DFT results

Within DFT-PBEsol, monoclinic WO3 in P21/c (remark: doubtful: this method may have relaxed the cell to another structure than the given one; without LO-TO splitting) is found to have a top optical phonon of 1064 cm⁻¹.
Ba1 Mg3 O4 in Pm-3m, #221 was studied in DFT-PBEsol (remark: doubtful: two programs disagree under PBEsol), where its highest zone-centre vibration of the computed cell equals 556.1 cm⁻¹.
Ta2GaC MAX phase in P63/mmc was studied in HISS+SOC, where its computed band gap equals 0.00 eV.
SnSi3 in Pmmn (-4.5% uniaxial strain along [010]) was studied in DFT-r2SCAN, where its energy relative to the unstrained cell equals 21.63 meV/atom and its uniaxial stress, positive in tension equals -6.697 GPa.
FrKBr2 in R-3m was studied in DFT-PBEsol, where its bulk modulus equals 13 GPa.
Within DFT-r2SCAN, Au1 Cu1 Zr1 in I4mm, #107 is found to have a resistivity times mean free path, ρλ (mean over directions) of 33.40 10⁻¹⁶ Ω m², a resistivity times mean free path, ρλ (in the basal plane) of 26.67 10⁻¹⁶ Ω m², a resistivity times mean free path, ρλ (along c) of 67.43 10⁻¹⁶ Ω m² and a Poisson's ratio (Hill average) of 0.387.
LiCaAs in P-6m2 was studied in DFT-PBEsol, where its lowest optical phonon at the zone centre (negative if imaginary) equals 101.6 cm⁻¹.
Ni1 Pt1 Sn2 in P-3m1, #164 (lattice parameters set to NiPtBi2 values) was studied in SevenNet-0 (machine-learned potential) (remark: without LO-TO splitting), where its top optical phonon equals 131 cm⁻¹.
Within rVV10, ScGaZnO4 in R3m (-0.75% biaxial strain in the (0001) plane) is found to have a computed band gap of 2.03 eV.
Within DFT-PBEsol, CaCdOTe in P63mc is found to have a computed band gap of 0.53 eV.
Ag1 O3 Ta1 in R-3, #148 was studied in DFT-PBEsol, where its volume equals 13.3 Å³ per atom. When Ag1 O3 Ta1 (R3c) is measured, the volume is 12.10 Å³/atom (diffraction).
Within DFT (LDA), Bi1 F1 Te1 in P3m1, #156 (+1.6% [11-20] uniaxial strain) (remark: doubtful: it relaxed to a cell whose proportions differ from the given one's by over 8%) is found to have a computed smallest direct gap of 1.133 eV.
Sb1 Se1 Y1 in I4/mmm, #139 was studied in DFT-r2SCAN, where its elastic constant C33 equals 143.1 GPa, its elastic constant C44 equals 30.94 GPa, its Poisson's ratio (Hill average) equals 0.271, its longitudinal speed of sound in a polycrystal equals 4.483 km/s, its transverse speed of sound in a polycrystal equals 2.512 km/s and its elastic Debye temperature equals 282.8 K.
S5 Sb4 in P21, #4 (at 3 GPa) was studied in N12-SX, where its computed smallest direct gap equals 1.744 eV.
Within DFT-r2SCAN, Mg2 Sn1 in P63/mmc, #194 (lattice parameters set to Mg2Ga values) is found to have a resistivity at 300 K of 7.8 μΩ cm.
W3Mo3Al2 in Pmm2 was studied in DFT-PBEsol, where its elastic Debye temperature equals 452.9 K.
As2 La1 Ni2 in I4/mmm, #139 was studied in r²SCAN-L, where its density of states within about 0.2 eV of the Fermi level equals 0.541 states/eV per atom.
α-Sn in Fd-3m (+1.2% biaxial strain in the (001) plane) was studied in DFT-PBEsol, where its density of states within about 0.2 eV of the Fermi level equals 0.078 states/eV per atom, its energy relative to the unstrained cell equals 1.422 meV/atom and its mean in-plane stress, positive in tension equals 0.683 GPa.
Within DFT (LDA), Ge1 Si1 V1 in P3212, #153 (remark: doubtful: it includes the strain energy of another functional's geometry) is found to have an energy of mixing from VGe2 and VSi2 in the P6222 structure of 29.39 meV/atom.
Ag3 Au1 in I4/mmm, #139 was studied in DFT-r2SCAN, where its resistivity at 300 K equals 2.5 μΩ cm.
Within DFT-HSE06, hexagonal perovskite Ba5Ta4O15 ((0001) biaxial strain, ε = +3%) is found to have a computed smallest direct gap of 4.359 eV.
Ge5 S1 Se4 in C2/m, #12 was studied in PET-MAD-S 1.6 (machine-learned potential) (remark: without LO-TO splitting), where its top optical phonon equals 186 cm⁻¹.
Cu1 Mg1 Si2 Sr1 in I-4m2, #119 (lattice parameters set to SrMgAuSi2 values) was studied in HISS+SOC, where its computed band gap equals 0.00 eV.
Ba1 La1 O6 Ti2 in P4/mmm, #123 was studied in vdW-DF-cx, where its computed band gap equals 0.00 eV.